{"formula": "ε-TiH2", "sg": "I4/mmm", "case": "-1.6% biaxial strain in the (001) plane", "xc": "r2SCAN meta-GGA", "unit-cell parameter a [angstrom]": 3.148, "length of lattice vector c [angstrom]": 4.281, "ρ [g cm⁻³]": 3.905, "average nearest-neighbor distance [angstrom]": 1.903, "min. Ti–1NN distance [angstrom]": 1.903, "longest Ti bond length in the first coordination shell [angstrom]": 1.903, "experiment": "unstrained TiH2 (I4/mmm): a = 3.163, c = 4.391 Å; unstrained TiH2 (tetragonal, I4/mmm): density 3.9 g/cm³"}
{"formula": "CdVO3", "sg": "Pnma", "xc": "PBE+U", "unit-cell parameter a [angstrom]": 14.65, "b-axis lattice constant [angstrom]": 3.627, "length of lattice vector c [angstrom]": 5.356, "experiment": "a = 14.301, b = 3.598, c = 5.204 Å (diffraction, on the paper's own axes)"}
{"formula": "MgZn5Sb4", "sg": "P-42m, No. 111", "case": "at 3 gigapascals", "xc": "DFT (PBE)", "unit-cell parameter a [angstrom]": 6.226, "length of lattice vector c [angstrom]": 6.424, "ρ [g cm⁻³]": 5.590, "average nearest-neighbor distance [angstrom]": 2.703, "min. Zn–1NN distance [angstrom]": 2.670, "longest Zn bond length in the first coordination shell [angstrom]": 2.737}
{"formula": "ScZr3Si4", "sg": "Imm2", "xc": "DFT (PBE)", "unit-cell parameter a [angstrom]": 3.801, "b-axis lattice constant [angstrom]": 7.501, "length of lattice vector c [angstrom]": 9.959, "ρ [g cm⁻³]": 5.040, "average nearest-neighbor distance [angstrom]": 2.600, "min. Sc–1NN distance [angstrom]": 2.743}